Calculations on ZnInAlO4 (Imma, #74) (+2.25% shear strain between [100] and [001]) with PBE (remark: doubtful) yield a hole mass (harmonic mean over directions) of 1.579 m_e.

With PBE, we obtain for Cd2ZnSe3 (I-4m2, #119) (-3% biaxial strain in the (001) plane) a hole mass (harmonic mean over directions) of 0.154 m_e, an energy relative to the unstrained cell of 8.775 meV/atom and a mean in-plane stress, positive in tension of -1.641 GPa.

Calculations on InGaSTe (Pm, #6) (+2.4% biaxial strain in the (001) plane, other dimensions held) with AM05 yield a hole mass (harmonic mean over directions) of 1.514 m_e.

Calculations on ordered Ge0.25Si0.75O2 (P2/m, #10) (-2.4% uniaxial strain along [100]) with GLLB-SC yield a hole mass (harmonic mean over directions) of 1.381 m_e.

Calculations on CsPbClBr2 (P4/mmm, #123) with PBE yield a hole mass (harmonic mean over directions) of 0.183 m_e.

Calculations on Pb2AlNbO6 (Pmm2, #25) (+1.5% biaxial strain in the (001) plane) with LDA yield a hole mass (harmonic mean over directions) of 0.468 m_e and a mean in-plane stress, positive in tension of 4.979 GPa.

Calculations on In4GaAlN6 (P3m1, #156) with RPBE yield a hole mass (harmonic mean over directions) of 0.223 m_e.

With rev-vdW-DF2, we obtain for moschelite (HgI) (I4/mmm, #139) a hole mass (harmonic mean over directions) of 0.546 m_e.

Calculations on In2GaAl3N6 (P31m, #157) (+2.4% uniaxial strain along [0001]) with PBE yield a hole mass (harmonic mean over directions) of 0.437 m_e, an energy relative to the unstrained cell of 6.305 meV/atom and a uniaxial stress, positive in tension of 6.862 GPa.

With SCAN, we obtain for cubic double perovskite Pb2LuNbO6 (remark: doubtful) a hole mass (harmonic mean over directions) of 1.655 m_e.

Calculations on Na2TaNbO6 (R3, #146) with r2SCAN (remark: doubtful) yield a hole mass (harmonic mean over directions) of 4.862 m_e.

Calculations on GaAl3B2N6 (P3m1) with PBEsol yield a hole mass (harmonic mean over directions) of 0.699 m_e.

Calculations on Mg2GeSiO6 (R3) (-3.6% biaxial strain in the (0001) plane, other dimensions held) with r²SCAN+D3(BJ) yield a hole mass (harmonic mean over directions) of 1.628 m_e.

Calculations on NbVO5 (Cm) with PBEsol yield a hole mass (harmonic mean over directions) of 2.048 m_e.

Calculations on alpha-Ga2O3 (+1.6% biaxial strain in the (0001) plane) with PBEsol yield a hole mass (harmonic mean over directions) of 1.557 m_e, an energy relative to the unstrained cell of 6.733 meV/atom and a mean in-plane stress, positive in tension of 7.066 GPa.

With PW91, we obtain for ordered AlP0.5As0.5 (R3m, #160) a hole mass (harmonic mean over directions) of 0.278 m_e.

With vdW-DF-cx, we obtain for Ga4TeSe3 (P3m1) (+2.4% uniaxial strain along [11-20], other dimensions held) (remark: doubtful: the gap is so narrow that the bands may be inverted) a hole mass (harmonic mean over directions) of 0.118 m_e.

With PBE, we obtain for YSc2Ga2N5 (R-3m, #166) a hole mass (harmonic mean over directions) of 0.634 m_e.

Calculations on Sr2HfSnO6 (Fm-3m, #225) with r2SCAN yield a hole mass (harmonic mean over directions) of 1.215 m_e.

With BLYP, we obtain for Pb6CdSe7 (R-3m, #166) a hole mass (harmonic mean over directions) of 0.163 m_e.

Calculations on MgB2F8 (P-3m1, #164) with r²SCAN+D3(BJ) (remark: doubtful) yield a hole mass (harmonic mean over directions) of 7.527 m_e.

Calculations on BrF3 (Cmc21) with r²SCAN+D3(BJ) yield a hole mass (harmonic mean over directions) of 1.888 m_e.

With PBEsol, we obtain for In3AlPAs3 (P3m1, #156) (remark: doubtful: the gap is so narrow that the bands may be inverted) a hole mass (harmonic mean over directions) of 0.065 m_e.

Calculations on zinc blende CuBr with LDA (remark: doubtful: the gap is so narrow that the bands may be inverted) yield a hole mass (harmonic mean over directions) of 0.275 m_e. In the lab, it shows a hole mass of 1.4 m_e (weighted average).

With GFN1-xTB (tight binding), we obtain for a sheet of Mo2S3Se a hole mass (harmonic mean over directions) of 1.312 m_e.

With MS2, we obtain for HgZnSiS4 (I-4, #82) a hole mass (harmonic mean over directions) of 0.823 m_e.

With LDA, we obtain for ordered In0.5Ga1.5O3 (R3, #146) (+3% biaxial strain in the (0001) plane) a hole mass (harmonic mean over directions) of 1.868 m_e, an energy relative to the unstrained cell of 23.57 meV/atom and a mean in-plane stress, positive in tension of 12.32 GPa.

With PBEsol, we obtain for Sn3SiS2Se6 (P-3m1, #164) (remark: doubtful: the gap is so narrow that the bands may be inverted) a hole mass (harmonic mean over directions) of 1.208 m_e.

With r²SCAN+D4, we obtain for B2NP (Amm2, #38) (remark: doubtful) a hole mass (harmonic mean over directions) of 0.450 m_e.

With r2SCAN, we obtain for cuprite Cu2O (+2% uniaxial strain along [110]) a hole mass (harmonic mean over directions) of 0.422 m_e. As measured, unstrained Cu2O (cuprite, Pn-3m) has a hole mass of 0.58 m_e.

With r²SCAN+D3(BJ), we obtain for Ga2AlAs3 (P3m1, #156) (on the lattice of Ga2AlP3) a hole mass (harmonic mean over directions) of 0.219 m_e.

Calculations on Pb2BiNbO6 (Pmm2, #25) with rVV10 (remark: doubtful) yield a hole mass (harmonic mean over directions) of 1.488 m_e.